Simulation summary

Compound & Symmetry & Case & Theory & Calculated smallest direct gap [eV] & experiment \\
\hline
CdSn$_{3}$O$_{4}$ & #38 & nanosheet, layer count 2 & r2SCAN & 0.800 & - \\
ordered SnS$_{1.25}$Se$_{0.75}$ & #6 & nanosheet, 1-layer-thick film & LDA & 0.860 & bulk SnS1.25Se0.75 (alloy, P-3m1): optical gap = 1.71 eV (300 K, piezoreflectance) \\
ordered Sb$_{2}$Se$_{1.5}$Te$_{1.5}$ & #12 & (010) surface, 4.1 Å thick film & WC & 1.377 & - \\
ordered Ge$_{0.5}$Si$_{0.5}$O$_{2}$ & #20 & (110) surface, 15.0 Å thick film & r2SCAN & 5.069 & - \\
lithium nitride hydride & #88 & (110) surface, 5.1 Å thick film & r2SCAN & 1.963 & - \\
ordered ZnS$_{0.75}$Se$_{0.25}$ & #156 & (11$\bar{2}$0) surface, 3.8 Å thick film & r2SCAN & 3.539 & - \\
cubic aluminum nitride & #216 & - & PBE & 4.077 & AlN (F-43m): smallest direct gap = 5.93 eV (film, spectroscopic ellipsometry) \\
β-thorium(IV) chloride & - & - & HSE03 & 5.164 & - \\